First-principles data

Sn₄S₂SeTe in C2/m, monoclinic, +1% biaxial strain parallel to (100); DFT-PBEsol; atomic volume 26.1 Å³ per atom
cubic perovskite CsCdF₃, +3.6% uniaxial deformation along [001]; DFT-r2SCAN; atomic volume 18.4 Å³ per atom
InGaAl₄As₆ in C222, orthorhombic, +2.4% biaxial strain parallel to (001); DFT-PBEsol; atomic volume 24.3 Å³ per atom
Rb₂Cr₂O₇ in C2/c, monoclinic, +1.5% uniaxial deformation along [010]; DFT (LDA); atomic volume 16.2 Å³ per atom [experiment: unstrained Rb2Cr2O7 (C2/c): volume 17.69 Å³/atom (diffraction)]
Sr₂AsF in P4/mmm, tetragonal, -1% biaxial strain parallel to (001); SevenNet-l3i5 (machine-learned potential); atomic volume 26.1 Å³ per atom
Cd₂SeTe in P3m1, trigonal; DFT-PBE; atomic volume 33.2 Å³ per atom
Tm₂LaCo₄Si₄ in Immm, orthorhombic; DFT-PBE; atomic volume 16.7 Å³ per atom
monoclinic CoGe in C2/m, monoclinic, +4.5% biaxial strain parallel to (001); PET-MAD-S 1.6 (machine-learned potential); atomic volume 13.8 Å³ per atom